Computed values

When ordered Cs0.5Li0.5Au [P4/mmm] (under 2 GPa pressure) is calculated with DFT-PBE, the volume per atom is 25 Å³/atom.

When NbPS [Immm] (uniaxial strain ε = +0.5% along [100]) is calculated with DFT-PBEsol, the volume per atom is 16 Å³/atom. In experiments on unstrained NbPS (Immm), the volume is 16.08 Å³/atom (diffraction).

When Ga5AlN6 [Cm] is calculated with PET-OMAD-S+D3(BJ) (machine-learned potential), the volume per atom is 11 Å³/atom.

When cubic silver(I) oxide (under 2 GPa pressure) is calculated with MACE-MPA-0 (machine-learned potential), the volume per atom is 18 Å³/atom. When Ag2O (Pn-3m) at ambient pressure is measured, the volume is 17.50 Å³/atom (diffraction).